Computed values

| Crystal | Space group | System | Functional | Remark | Result | lab value |
|---|---|---|---|---|---|---|
| rhombohedral ordered MnZr$_{0.5}$Ti$_{0.5}$O$_3$ | R3 | - | GGA-PBEsol | - | largest spin moment on one atom 4.328 μB | - |
| VSe$_2$ | - | free-standing 2D crystal | HSEsol | doubtful | largest spin moment on one atom 1.378 μB | - |
| CaFeSi2O6 | C2/c | -0.75% uniaxial strain along [001] | GGA-PBEsol | - | largest spin moment on one atom 3.587 μB; energy relative to the unstrained cell 0.382 meV/atom; uniaxial stress, positive in tension -1.233 GPa | - |
| MnTiO3 | R3c | at 8 GPa | r²SCAN | - | largest spin moment on one atom 4.399 μB | MnTiO3 (R3c) at ambient pressure: ordered moment 3.9 μB (for Mn, at 2 K, by neutron diffraction) |
| orthorhombic TiVO$_4$ | Pmn2$_1$ | - | GGA-PBE | - | largest spin moment on one atom 0.731 μB; energy relative to the P21/c structure -4.83 meV/atom | - |
| WVSe2Te2 | P3m1 | on the lattice of WMoSe2Te2 | rev-vdW-DF2 | - | largest spin moment on one atom 0.793 μB | - |
| monoclinic K$_2$Ni$_2$Nb$_4$O$_{13}$ | C2/m | - | PBE+U | - | largest spin moment on one atom 1.790 μB | - |
| hexagonal Zr$_3$PtNi$_2$Ga$_3$ | P$\bar{6}$2c | - | GGA-PBE | - | largest spin moment on one atom 0.000 μB | - |
| monoclinic Sr$_2$MnTeO$_6$ | C2/m | - | r²SCAN | - | largest spin moment on one atom 4.453 μB | - |
| rhombohedral Li$_3$Fe$_3$NbO$_8$ | R$\bar{3}$m | [0001] axis strained uniaxially by +0.75% | GGA-PBE | - | largest spin moment on one atom 3.865 μB; energy relative to the unstrained cell 0.139 meV/atom; uniaxial stress, positive in tension 0.940 GPa | - |
| hexagonal Y$_3$Co$_{13}$C$_2$ | P6/mmm | - | GGA-PBE | - | largest spin moment on one atom 1.570 μB | - |
| monoclinic Na$_3$TlCoO$_3$ | Cc | - | r²SCAN | - | largest spin moment on one atom 2.530 μB | - |
| triclinic Na$_4$CuPdF$_8$ | P$\bar{1}$ | (100) plane strained biaxially by -1.6% | vdW-DF-cx | - | largest spin moment on one atom 0.674 μB | - |
| EuSrAsI | R3m | +2.25% shear strain between [1-100] and [0001] | WC | - | largest spin moment on one atom 6.790 μB | - |
| tetragonal MnGa$_2$S$_4$ | I$\bar{4}$ | - | PBEsol+U | - | largest spin moment on one atom 4.466 μB | - |
| monoclinic MnPSe$_3$ | C2/m | keeping the MnPS$_3$ lattice | rev-vdW-DF2 | - | largest spin moment on one atom 3.963 μB | unstrained MnPSe3 (R-3): ordered moment 3.6 μB (for Mn, 1.5 K, neutron powder diffraction) |
| Bi2FeAlO6 | R-3 | +2% biaxial strain in the (0001) plane, other dimensions held | HSE | - | largest spin moment on one atom 4.218 μB | - |
| MnPtTe2 | Pmma | +2% uniaxial strain along [100], other dimensions held | HSE | - | largest spin moment on one atom 4.206 μB | - |
| tetragonal Ca$_2$Cr$_2$GeO$_7$ | P$\bar{4}$2$_1$m | - | r²SCAN | - | largest spin moment on one atom 2.740 μB | - |
| tetragonal Fe$_8$Co$_7$Ni | P4/mmm | at 3 GPa | GGA-PBE | - | largest spin moment on one atom 2.801 μB | - |
| orthorhombic BaMn$_2$Zn$_3$ | Cmcm | - | GGA-PBE | - | largest spin moment on one atom 3.370 μB | - |
| CoNi3Cu2Sn2 | Pm | +1.6% biaxial strain in the (010) plane | GGA-PBEsol | doubtful | largest spin moment on one atom 0.448 μB | - |
| tetragonal MgMn$_3$S$_4$ | P$\bar{4}$m2 | - | r²SCAN | - | largest spin moment on one atom 4.081 μB | - |
| trigonal Sr$_3$ZrTiRuO$_9$ | P3m1 | - | HSE | doubtful: the run may have ended in a false, metastable or unconverged electronic or spin state | largest spin moment on one atom 1.159 μB | - |